formula; symmetry; system; method; remark; result; measured
AgInSn; P42/mmc; -; r2SCAN; -; atomic volume 24.7 Å3/atom; -
AlGa2NP2; Cm, No. 8; -; LDA; -; lowest optical-branch frequency at the BZ center (negative for an imaginary mode) 109.1 cm⁻¹; -
Ga4SeTe5; P1, No. 1; -; DD-RSH-CAM; -; calculated VBM–CBM gap 1.67 eV; -
BaNbO7SrTa; P1, No. 1; -; MACE-MPA-0+D3(BJ) (machine-learned potential); doubtful: it relaxed to a cell whose proportions differ from the given one's by over 8%; "G_Hill 19.14 GPa; Young's modulus (Voigt–Reuss–Hill average) 51.69 GPa; max. Γ phonon freq. (computed cell) 853.4 cm⁻¹; mixing enthalpy with respect to Cm Sr2TaNbO7 and Cm Ba2TaNbO7 8.299 meV per atom; Poisson's ratio from the Hill-averaged bulk and shear moduli 0.350; polycrystalline longitudinal elastic wave velocity vl 4.183 km/s"; -
Al5As2BiP2; R3m, No. 160; -1.5% biaxial strain in the (0001) plane; PBEsol; -; atomic volume 22.9 Å3/atom; -
N4RuTiW2; P-3m1, No. 164; -; HSE06; -; density of states within about 0.2 eV of the Fermi energy 0.488 states/eV per atom; -
CuAu-ordered CuInS2; P-4m2, No. 115; +0.5% biaxial strain in the (001) plane; LDA; without LO-TO splitting; ω_max(Γ) 316 cm⁻¹; unstrained CuInS2 (I-42d): highest zone-centre phonon = 328 cm⁻¹ (infrared spectroscopy)
In2Al2N3As; Cmm2; on the lattice of Ga2Al2N3As; r2SCAN; -; lowest optical-branch frequency at the BZ center (negative for an imaginary mode) 88.73 cm⁻¹; -
calcite CCaO3; R-3c, No. 167; +1.5% biaxial strain in the (10-10) plane; evGW0@r²SCAN; -; calculated VBM–CBM gap 8.32 eV; -
CaO8V2Zn3; R-3m, No. 166; -; r2SCAN; -; atomic volume 11.1 Å3/atom; -
NaLaTiO4; P4/nmm; -; GW (G0W0@r²SCAN); -; calculated VBM–CBM gap 4.65 eV; -
AsCsKLi4P; Pmm2, No. 25; on the lattice of CsRbLi4AsP; PET-MAD-S 1.6+D3(BJ) (machine-learned potential); without LO-TO splitting; ω_max(Γ) 475 cm⁻¹; -